Computed values

Nb2MoTaTi2C6 [C2], under biaxial strain of -1.5% in the (001) plane by DFT (r2SCAN) => lattice constant a 5.314 Å, lattice constant b 9.213 Å, lattice constant c 5.433 Å, density 8.327 g/cm³, mean distance to the nearest neighbour 2.169 Å, shortest distance from Ti to its first shell of neighbours 2.156 Å
BeO [P42/mnm], +1.5% axial strain in the [100] direction by r²SCAN+D3(BJ) => calculated band gap 8.1 eV [expt.: unstrained BeO (P63mc): band gap = 10.6 eV]
In2ScYN4 [R-3m], under 10 GPa by GW (G₀W₀@r²SCAN) => calculated band gap 2.9 eV
ZnLi2Cl4 [P-42m] by SG4 => highest zone-centre vibration of the computed cell 361.4 cm⁻¹
Ti2Hf2CN3 [P4mm] by PET-OMat-S (machine-learned potential) => formation energy -1.6 eV/atom
MgV2O6 [C2/m], +1.6% biaxial strain in the (001) plane, other dimensions held by DFT (r2SCAN) (remark: doubtful: this method may have relaxed the cell to another structure than the given one) => lowest optical phonon at the zone centre (negative if imaginary) 89.10 cm⁻¹, mean electronic relative permittivity 3.813
GaCu2Zr [P63/mmc] by DFT (r2SCAN) => resistivity from phonons at 300 K (in the basal plane) 33.51 μΩ cm, resistivity from phonons at 300 K (along c) 44.62 μΩ cm, electron-phonon coupling constant λ 0.447, electrons' mean free path at 300 K 4.942 nm
YAg2Zn2 [I4/mmm], -1.2% biaxial strain in the (110) plane by DFT (r2SCAN) => strain normal to the (110) plane 1.035 %
CsK2Ag3Sb2 [R-3m] by DFT (r2SCAN) => formation energy -0.4 eV/atom
Tl4AgBr3I2 [C2/m], on the lattice of Tl4InBr3I2 by DD-RSH-CAM+SOC => calculated band gap 3.4 eV
Na3HF2 [Immm] by DFT-LDA => electron effective mass 0.69 m_e
Ga4InAsN3Sb [Cm] by r²SCAN+SOC (remark: doubtful: it includes the strain energy of another functional's geometry) => formation energy -0.1 eV/atom
delafossite CuInO2 [R-3m] by hybrid DFT (HSE06) (remark: without LO-TO splitting) => highest zone-center phonon 675 cm-1 [expt.: highest zone-centre phonon = 678 cm⁻¹ (3-layer polytype, powder, Raman)]
InNaRb2I2Cl2 [P2/m] by DFT (PBEsol) => bulk modulus 15 GPa
zinc-blende BeS [F-43m], +2% biaxial strain in the (110) plane by WC => volume 15 Å³/atom
Ti3Mo2Zr3C8 [P3m1] by PET-OMAD-S (machine-learned potential) => formation energy 0.0 eV/atom